| compound | symmetry | case | expt. | method | remark | mean atomic volume [A^3/atom] |
|---|---|---|---|---|---|---|
| W2As3 | C2/m | - | - | PBEsol | - | 17 |
| Cu$_2$InSn | Amm2, #38 | - | - | r2SCAN | - | 18 |
| BiBr$_3$ | P2$_1$/c, #14 | +0.5% uniaxial deformation along [010] | unstrained BiBr3 (C2/m): volume = 36.37 Å³/atom (diffraction) | vdW-DF2 | - | 37 |
| Mn$_2$Fe$_4$CoNi$_5$ | Pmm2, #25 | -1% uniaxial deformation along [010] | - | PBEsol | - | 11 |
| CS2 | Cmce | at 1 GPa | - | PET-OMAD-S+D3(BJ) (machine-learned potential) | doubtful: it relaxed to a cell whose proportions differ from the given one's by over 8% | 21 |
| Ba$_2$SrScTi$_2$O$_9$ | P-3m1, #164 | - | - | HSE06 | - | 13 |
| Pt5Ni2 | I4/mmm | +1% uniaxial strain along [110] | - | HSE06 | doubtful: the cells may be in different spin or electronic states, so their differences needn't come from the stated change | 14 |
| C$_4$H$_5$F$_2$NO$_2$ | P2$_1$/c, #14 | under 3 GPa pressure | C4H5F2NO2 (P21/c) at ambient pressure: volume = 9.49 Å³/atom (293 K, diffraction) | rVV10 | - | 8 |
| WTiSe$_4$ | Cmmm, #65 | - | - | PET-MAD-S 1.6 (machine-learned potential) | - | 22 |
| MgZn$_2$InGaO$_6$ | Pm, #6 | (001) in-plane biaxial strain of +1% | - | r2SCAN | - | 12 |
| LuPd$_3$B | Pm-3m, #221 | - | volume = 13.68 Å³/atom (diffraction) | PBEsol | - | 15 |
| FeAuSb$_4$ | P2/m, #10 | - | - | SevenNet-l3i5 (machine-learned potential) | - | 23 |
| VC | P-6m2, #187 | - | VC (Fm-3m): volume = 9.14 Å³/atom (diffraction) | r2SCAN | - | 9 |
| MgCd$_4$Zn$_3$Se$_8$ | P3m1, #156 | - | - | PET-MAD-S 1.6 (machine-learned potential) | - | 26 |
| BaSbAs2 | C2/m | at 1 GPa | - | r2SCAN | - | 30 |
| Ti$_3$Te$_4$ | R-3, #148 | - | - | HISS+SOC | - | 28 |
| Hf$_4$CO$_2$N | P4/mmm, #123 | - | - | r2SCAN | - | 12 |
| Sr$_2$YScPd$_4$Zn$_4$ | C2/m, #12 | - | - | PBEsol | - | 21 |
| Zr$_4$S$_5$Se$_2$Te | P3m1, #156 | under 2 GPa pressure | - | rev-vdW-DF2 | - | 23 |
| La$_4$Au$_3$Pb | Pmm2, #25 | - | - | r2SCAN+SOC | - | 29 |
| Cs$_2$KInCl$_4$ | Cm, #8 | - | - | WC | - | 37 |
| C$_7$H$_9$N | Fdd2, #43 | under 1 GPa pressure | C7H9N (Fdd2) at ambient pressure: volume = 9.48 Å³/atom (120 K, diffraction) | PET-OMat-S+D3(BJ) (machine-learned potential) | - | 8 |
| Ga$_2$AlP$_2$As | I4/mmm, #139 | - | - | PBEsol | - | 17 |
| In4GaAlN6 | P3 | - | - | PBEsol | - | 14 |